DFT results

BLYP run on tetragonal Ga2IrMn2Ni3 [P-4m2, #115] (remark: doubtful: it includes the strain energy of another functional's geometry) finished: ΔHf = -0.23 eV/atom
rVV10 run on monoclinic C22H18N4O6S2 [P21/c, #14], uniaxial strain ε = +0.5% along [100] finished: volume per atom = 9.8 Å^3/atom; vs expt.: unstrained C22H18N4O6S2 (P21/c): volume = 9.99 Å³/atom (123 K, diffraction)